Crystal; Space group; Case; Theory; Remark; Result; lab value
ordered SnS1.5Se0.5; Cm; isolated sheet, 2-layer; HSE06@PBE; doubtful; electron affinity 4.93 eV; -
Au1 Cu1 Sn1; -; film with its surfaces parallel to the (001) planes, t ≈ 13 Å, outermost Sn atoms replaced with In; DFT (PBE); -; "mean distance to the nearest neighbour 2.751 Å; height between the outermost atoms 10.52 Å; distance from a replaced site to the nearest atom of the rest of the film 2.898 Å"; -
β-Ga2O3; C2/m; (100) surface, 6.0 Å film; DFT (PBEsol); -; electron affinity 4.86 eV; electron affinity = 4 eV (single crystal, (100) face, photoemission spectroscopy)
Y2PCl3; P4/mmm; Si substituting for P, 1 in 4; DFT-LDA; doubtful: it includes the strain energy of another functional's geometry; substitution energy 1.91 eV; -
Br2 Cu1; C2/m; with -0.8% equibiaxial strain applied parallel to (001); DFT (PBE); -; density of states within about 0.4 eV of the Fermi level 0.616 states/eV per atom; -
NiCo2Si6; Immm; (100) surface, 5.7 Å film; DFT (PBEsol); -; work function 4.95 eV; -
2H-GaS; -; isolated sheet, 3-layer; optB88-vdW; -; electron affinity 3.96 eV; -
Ag1 Sc1; -; film with its surfaces parallel to the (110) planes, ~10 Å thick; r2SCAN+rVV10; -; theoretical band gap 0.00 eV; -
C5 Si4 Ti1; Cm; -; MACE-MPA-0+D3(BJ) (machine-learned potential); -; volume 10.8 Å³/atom; -
C2 Hf1 N2 Zr3; Cmmm; -; PET-MAD-S 1.6 (machine-learned potential); -; bulk modulus 206 GPa; -
MoPt2-type VNi2(001) surface; -; 15.0 Å thick; r2SCAN meta-GGA; doubtful: it includes the strain energy of another functional's geometry; surface energy 2.97 J/m2; -
SnO2; P3121; (0001) surface, 12.8 Å film; DFT (PBEsol); doubtful: it includes the strain energy of another functional's geometry; surface energy 0.20 J/m2; -
epsilon-In2S3(0001) surface; -; 6.0 Å thick; DFT (PBEsol); doubtful: it includes the strain energy of another functional's geometry; surface energy 0.37 J/m2; -
GaAl2PAs2; P3m1; Ge substituting for As (next to 4 Al), 1 in 8; PET-MAD-S 1.6+D3(BJ) (machine-learned potential); -; substitution energy 2.09 eV; -
gamma-Y2Si2O7(010) surface; -; 5.4 Å thick; PET-OMat-S+D3(BJ) (machine-learned potential); -; surface energy 1.25 J/m2; -
ordered AlP0.5Sb0.5(11-20) surface; P3m1; 10.2 Å thick; HSE06@PBE; -; electron affinity 3.76 eV; -